YScPb in I4/mmm, -1.5% biaxial strain in the (001) plane by LDA => density of states within about 0.2 eV of the Fermi energy 1.425 states/eV per atom
S₂V in Pnnm, orthorhombic by r2SCAN => density of states within about 0.2 eV of the Fermi energy 0.237 states/eV per atom, spin polarisation near the Fermi level 72.31 %, maximum atom-resolved spin moment 1.390 μB
NTiW in Pmn2₁, orthorhombic, constrained to the ZrTiN lattice by PBEsol => density of states within about 0.2 eV of the Fermi energy 0.663 states/eV per atom, free-carrier plasma energy averaged over all directions 3.631 eV, orientationally averaged ρλ figure of merit 13.42 10⁻¹⁶ Ω m²
MgW in Cmmm, orthorhombic by WC => density of states within about 0.2 eV of the Fermi energy 0.534 states/eV per atom
AgAl4 in P-6m2, +2% biaxial strain in the (11-20) plane, other dimensions held by PBEsol => density of states within about 0.2 eV of the Fermi energy 0.377 states/eV per atom, elastic strain energy 6.912 meV per atom, average in-plane normal stress (+ tensile, − compressive) 3.275 GPa
Se₂Te₂VW, sheet, constrained to the WMoSe₂Te₂ lattice by PBE => density of states within about 0.2 eV of the Fermi energy 0.515 states/eV per atom
PbSiC2 in Pmm2, at 1.5 GPa by revTPSS => density of states within about 0.2 eV of the Fermi energy 0.305 states/eV per atom, avg. Fermi velocity vF 8.297 10⁵ m/s
MoPtSi₄Ti₂ in Pm, monoclinic, P = 8 GPa by PBEsol => density of states within about 0.2 eV of the Fermi energy 0.472 states/eV per atom
AgPd3Zn4 in R-3m by r2SCAN => density of states within about 0.2 eV of the Fermi energy 0.351 states/eV per atom
GeSiSn₂ in Pmm2, orthorhombic by LDA (remark: doubtful) => density of states within about 0.2 eV of the Fermi energy 0.084 states/eV per atom
delafossite PdCoO2 in R-3m by PBEsol (remark: doubtful) => density of states within about 0.2 eV of the Fermi energy 0.223 states/eV per atom
SbY in P6₃/mmc, hexagonal by LDA => density of states within about 0.2 eV of the Fermi energy 0.197 states/eV per atom, avg. Fermi velocity vF 4.926 10⁵ m/s
As₂Au₂EuK in P-3m1, trigonal by PBEsol (remark: doubtful) => density of states within about 0.2 eV of the Fermi energy 0.860 states/eV per atom, spin polarisation near the Fermi level 81.93 %
γ′-Co₄N by WC => density of states within about 0.2 eV of the Fermi energy 1.360 states/eV per atom, spin polarisation near the Fermi level -81.40 %, maximum atom-resolved spin moment 1.793 μB; vs lab value: Co4N (Pm-3m): ordered moment 1.75 μB (film, for Co, 17 K, polarised neutron reflectivity at 0.5 T)
Y2MnCoO6 in P-6m2 by r2SCAN (remark: not the ground state) => density of states within about 0.2 eV of the Fermi energy 0.368 states/eV per atom, spin polarisation near the Fermi level -86.21 %, maximum atom-resolved spin moment 3.170 μB
VTaO4 in Cmmm, +1.2% uniaxial strain along [001] by PBE (remark: doubtful: the average over energy may be far from the value at the Fermi level itself, and can even change the other way) => density of states within about 0.2 eV of the Fermi energy 0.565 states/eV per atom